Simulation summary

With PBEsol, we obtain for zirconium carbide (P6_3/mmc) a cell volume per atom of 15.0 Å^3/atom. In the lab, ZrC (Fm-3m) shows a volume of 12.98 Å³/atom (298 K, diffraction).

Calculations on MnCoPd3Ni3 (P-4m2) (-2% biaxial strain in the (001) plane) with r²SCAN yield a cell volume per atom of 12.6 Å^3/atom.

With PET-MAD-S 1.6+D3(BJ) (machine-learned potential), we obtain for AlGaAs2 (Pmc2_1) a cell volume per atom of 22.6 Å^3/atom.

With PET-OMat-S (machine-learned potential), we obtain for In4Al2P3Sb3 (Cm) (+2.4% uniaxial strain along [100]) a cell volume per atom of 29.2 Å^3/atom.

With r²SCAN, we obtain for Zr3MoC4 (C2/m) (+3% uniaxial strain along [001]) a cell volume per atom of 12.5 Å^3/atom.

With SevenNet-l3i5 (machine-learned potential), we obtain for BaPbAl4Te8 (P422) (-3% biaxial strain in the (001) plane) a cell volume per atom of 33.3 Å^3/atom.

With PBEsol, we obtain for In2TaVO8 (Amm2) a cell volume per atom of 14.2 Å^3/atom.

Calculations on Pd3Li3Al2 (Pmm2) with PET-OMat-S (machine-learned potential) yield a cell volume per atom of 14.4 Å^3/atom.